First-principles data

monoclinic Lu4N2O3 (space group C2/m) by MACE-MPA-0 (machine-learned potential) → bulk modulus B 139 GPa
Rb3NaI8 (space group Cm) by PET-OMAD-S (machine-learned potential) → bulk modulus B 9 GPa
tetragonal HfTi3C2N2 (space group I4/mmm) by PET-OMAD-S (machine-learned potential) → bulk modulus B 255 GPa
monoclinic cesium potassium indium chloride CsK2InCl4 (space group P2/m) by PET-OMAD-S (machine-learned potential) → bulk modulus B 17 GPa
tetragonal calcium lutetium sulfide CaLuS2 (space group P4/mmm) by LDA → bulk modulus B 95 GPa
orthorhombic CaZn3SeTeS2 (space group Pmm2) by HSE06 → bulk modulus B 54 GPa
MgZrPdAg (space group F-43m) by SevenNet-0 (machine-learned potential) → bulk modulus B 109 GPa
orthorhombic Ti3VW2Rh3Ga3 (space group Imm2) by MACE-MPA-0 (machine-learned potential) (remark: not the ground state) → bulk modulus B 215 GPa
tetragonal barium tungsten nitride Ba3W2N6 (space group I4/mmm) by PBEsol → bulk modulus B 117 GPa
monoclinic CdZn5STe2Se3 (space group Cm) by Stillinger-Weber (force field) → bulk modulus B 72 GPa
triclinic Cs3RbH4Se4 (space group P1) by MACE-MPA-0 (machine-learned potential) (remark: doubtful: it relaxed to a cell whose proportions differ from the given one's by over 8%) → bulk modulus B 12 GPa
In2SbP (space group P-4m2) by LDA → bulk modulus B 56 GPa
anti-NiAs-type NbN by PET-OMAD-S (machine-learned potential) → bulk modulus B 294 GPa; vs lab value: NbN (hexagonal epsilon, P63/mmc): bulk modulus 373 GPa (ceramic, 300 K, ultrasonic measurements)
rhombohedral rubidium tin phosphide RbSnP (space group R3m) by PBEsol → bulk modulus B 30 GPa
monoclinic intermetallic La2Rh2Ag (space group P2/m) by PBEsol (remark: doubtful: it relaxed to a cell whose proportions differ from the given one's by over 8%) → bulk modulus B 82 GPa
La4AsPBr4 (space group C2/m) by rVV10 → bulk modulus B 31 GPa
tetragonal intermetallic MgTi2Pt3 (space group P4/mmm) by EAM (force field) (remark: doubtful: it relaxed to a cell whose proportions differ from the given one's by over 8%) → bulk modulus B 129 GPa
cubic yttrium aluminum nitride Y3AlN (space group Pm-3m) by PBEsol → bulk modulus B 95 GPa
rhombohedral Hg6ZnS2Se5 (space group R3m) by PBEsol → bulk modulus B 55 GPa
cubic intermetallic Ta3W5 (space group Im-3m) by HSE12 → bulk modulus B 287 GPa
Nb2CrMn (space group Fm-3m) by PBEsol → bulk modulus B 230 GPa
orthorhombic barium selenide BaSe3 (space group Cmcm) by PBEsol → bulk modulus B 21 GPa
orthorhombic intermetallic VNb (space group Cmmm) by PBEsol → bulk modulus B 184 GPa; vs lab value: VNb (alloy, Im-3m): bulk modulus 153.8 GPa (from elastic constants measured by in-situ neutron diffraction)
orthorhombic intermetallic TaW3Mo4 (space group Pmmm) by PET-OMat-S (machine-learned potential) → bulk modulus B 263 GPa